Computed values

silver chromium diselenide (space group R3m, No. 160), spins antiparallel between neighbouring (10-10) planes by HSE03 -> maximum local spin moment 3.050 Bohr magnetons; vs lab value: AgCrSe2 (R3m): ordered moment = 2.55 μB (for Cr, powder neutron diffraction)
WSi3O8 (space group C2, No. 5), +2% strain along [001], no Poisson relaxation by HSE06@PBE -> theoretical energy gap 2.6 eV
β-tridymite silica, external pressure of 2 GPa by MACE-MPA-0 (machine-learned potential) -> mean atomic volume 17 Å³/atom; vs lab value: SiO2 (P63/mmc) at ambient pressure: volume = 15.23 Å³/atom (diffraction)
Al7P2As5 (space group R3m), +0.5% biaxial strain in the (0001) plane by PBE (remark: doubtful) -> average electron effective mass 0.33 mₑ
Ba2ZrSnO6 (space group Fm-3m, No. 225) by HSE06@PBE -> theoretical energy gap 5.6 eV; vs lab value: BaZr0.5Sn0.5O3 (alloy, Pm-3m): band gap = 4.2 eV (UV-vis diffuse reflectance at room temperature)
La2Cl3I3 (space group Amm2, No. 38), [100] axis strained uniaxially by +0.75% by optB88-vdW -> total energy per atom referenced to zero strain 0.238 meV per atom, uniaxial stress (+ tensile, − compressive) 0.312 GPa
B2PSb (space group R3m), at 8 GPa by MACE-MPA-0 (machine-learned potential) -> mean atomic volume 14 Å³/atom
Ba2ZrTiO6 (space group P4/mmm, No. 123), external pressure of 4 GPa by PET-OMat-S (machine-learned potential) -> mean atomic volume 14 Å³/atom